Simulation summary

| Crystal | Symmetry | System | observed | Method | Remark | Volume [Å³/atom] |
|---|---|---|---|---|---|---|
| L10 CoPt | P4/mmm, tetragonal | ↑↓↑↓ spin stacking of (001) planes | CoPt (P4/mmm): volume = 13.34 Å³/atom (diffraction) | DFT-PBEsol | - | 13 |
| AgCoO2 | R-3m | - | - | PBE+U | - | 11 |
| Sc₂SiGeO₇ | Cm, monoclinic | - | - | DFT-PBEsol | - | 12 |
| ordered Ta₀.₂₅Nb₀.₇₅C | P-6m2, hexagonal | - | - | DFT-PBE | - | 13 |
| LaSc₂SbO₆ | R32, rhombohedral | - | - | DFT-PBE | - | 13 |
| Au₂CuSn₃ | P6₃/mmc, hexagonal | - | - | DFT-r2SCAN | - | 21 |
| ScSn₂TaO₆ | Amm2, orthorhombic | - | - | DFT-r2SCAN | - | 14 |
| NbWRu₂O₈ | P2/m, monoclinic | - | - | DFT-PBE | - | 11 |
| BaYLi₂O₅ | P4/mmm, tetragonal | - | - | MACE-MPA-0 (machine-learned potential) | doubtful: it relaxed to a cell whose proportions differ from the given one's by over 8% | 13 |
| Cu3Au5 | I4/mmm | - | - | DFT-PBEsol | - | 15 |
| Al₂NP | P3m1, trigonal | P = 20 GPa | - | PBE+D3(BJ) | - | 13 |
| ordered In₀.₅Ga₀.₅Se₀.₅Te₀.₅ | R3m, rhombohedral | biaxial ε_∥ = -2%, (0001) plane | - | PBE+D3(BJ) | - | 29 |
| LaAsP₂ | C2/m, monoclinic | biaxial ε_∥ = -1.5%, (010) plane | - | DFT-r2SCAN | - | 21 |
| rock-salt ZnO | Fm-3m | - | ZnO (P63mc): volume = 11.90 Å³/atom (293 K, diffraction) | PBE+D3(BJ) | - | 10 |
| Rb₂MnTe₂ | Ibam, orthorhombic | P = 2 GPa | Rb2MnTe2 (Ibam) at ambient pressure: volume = 39.08 Å³/atom (diffraction) | PET-OMat-S (machine-learned potential) | - | 37 |
| SnSi₂O₆ | C2, monoclinic | - | - | rigid-ion Morse (force field) | - | 15 |
| Zn₃SSe₂ | P3m1, trigonal | - | - | DFT-PBEsol | - | 21 |
| ordered Cd₀.₆₂₅Hg₀.₁₂₅Zn₀.₂₅Se | P3m1, trigonal | under uniaxial strain of +2% in the [0001] direction | - | SevenNet-l3i5+D3(BJ) (machine-learned potential) | - | 28 |
| ordered Ga₀.₅Al₀.₅Sb₀.₇₅P₀.₂₅ | P3m1, trigonal | biaxial ε_∥ = -3%, (0001) plane | - | DFT-PBEsol | - | 25 |
| LaI₃ | P6₃/m, hexagonal | - | - | DFT-PBE | - | 41 |
| VWS₄ | P-6m2, hexagonal | - | - | PBE+D3(BJ) | - | 17 |
| Ba₂TiPbO₆ | Fm-3m, cubic | - | - | PBE+U | - | 15 |
| marcasite-type FeSe₂ | Pnnm, orthorhombic | - | volume = 16.58 Å³/atom (diffraction) | DFT (LDA) | doubtful | 16 |
| Ag₂CuBi | P3m1, trigonal | P = 2.5 GPa | - | DFT-PBEsol | - | 19 |
| IrAgCd4Al2 | R3m | at 15 GPa | - | DFT-PBEsol | - | 16 |
| Mg2ReB6 | P6/mmm | - | - | PET-OMat-S (machine-learned potential) | - | 9 |
| Ru₄IrCu₃Al₆ | Amm2, orthorhombic | biaxial ε_∥ = +1%, (001) plane | - | DFT-r2SCAN | - | 13 |
| WSe₃ | P4/nmm, tetragonal | - | - | DFT-r2SCAN | - | 35 |
| LiInNCl | R3m, rhombohedral | - | - | optB88-vdW | - | 16 |
| Bi₅SbSe₃Te₃ | P3m1, trigonal | - | - | rVV10 | - | 33 |
| WMo2 | P-3m1 | - | - | EAM (force field) | - | 16 |
| CdO | Fm-3m, cubic | - | volume = 12.94 Å³/atom (diffraction) | DFT-PBEsol | - | 13 |